Simulation summary

Formula & Symmetry & Theory & Remark & Cell volume per atom [Å^3/atom] & measured \\
\hline
orthorhombic As2O5 & - & MACE-MPA-0 (a learned potential that was trained on PBE), at its own relaxed structure and not DFT's & - & 12.9 & volume = 12.07 Å³/atom (diffraction) \\
D022 VPt3 & I4/mmm & r2SCAN+rVV10 & - & 14.6 & volume = 14.58 Å³/atom (diffraction) \\
FeSi-type PdGa & - & RPBE & - & 15.7 & volume = 14.68 Å³/atom (295 K, diffraction) \\
rutile ZnF2 & P42/mnm & GGA-PBE & - & 12.2 & volume = 11.55 Å³/atom (diffraction) \\
C14 TiCr2 & - & vdW-DF3-opt2 & - & 13.1 & volume = 14.05 Å³/atom (diffraction) \\
delafossite CuInO2 & R-3m & r2SCANh & - & 13.6 & volume = 13.60 Å³/atom (diffraction) \\
cesium yttrium cadmium selenide (CsYCdSe3) & Cmcm & HSE & - & 32.4 & volume = 30.91 Å³/atom (153 K, diffraction) \\
CsCl-type ScPt & - & LAK & - & 18.3 & volume = 17.45 Å³/atom (diffraction) \\
calcite-type MnCO3 & - & PBE+D3 & D3 may have made this false & 10.2 & volume = 10.29 Å³/atom (295 K, diffraction) \\
tarapacaite (K2CrO4) & - & PBE+U & - & 17.8 & volume = 16.84 Å³/atom (diffraction) \\
green phase BaTm2CuO5 & - & r²SCAN & - & 13.1 & volume = 13.28 Å³/atom (diffraction) \\
aluminum hydride (AlH3) & R-3c & optB88-vdW & - & 8.5 & AlH3 (Pnnm): volume = 9.52 Å³/atom (293 K, diffraction) \\
α-MnS & - & HSE & - & 17.6 & volume = 17.82 Å³/atom (diffraction) \\
MnGa4 & Im-3m & revPBE+D3 & - & 16.9 & - \\
Ca2Mg5Si8O22(OH)2 & C2/m & BLYP & - & 11.8 & volume = 11.03 Å³/atom (diffraction) \\
PrRu4P12 & Im-3 & vdW-DF3-opt2 & - & 15.5 & - \\
lanthanum germanide (La5Ge3) & P63/mcm & r²SCAN & - & 30.7 & - \\
strontium indium oxide (SrIn2O4) & Pnma & RPBE & - & 14.2 & volume = 13.10 Å³/atom (diffraction) \\
triclinic Ag2Mo2O7 & - & PBE0 & it relaxed far from the starting structure & 14.3 & volume = 13.37 Å³/atom (diffraction) \\
intermetallic Li3Al2 & R-3m & GGA-PBEsol & - & 15.9 & - \\
spodumene (LiAlSi2O6) & - & B3LYP & - & 9.9 & volume = 9.73 Å³/atom (293 K, diffraction) \\
zirconium boride (ZrB12) & Fm-3m & HSE06+D3 & - & 7.5 & volume = 7.81 Å³/atom (140 K, diffraction) \\
T′-Nd2CuO4 & - & GGA-PBE & - & 13.9 & volume = 13.57 Å³/atom (293 K, diffraction) \\
Pd & - & optB88-vdW & - & 15.3 & volume = 14.75 Å³/atom (diffraction) \\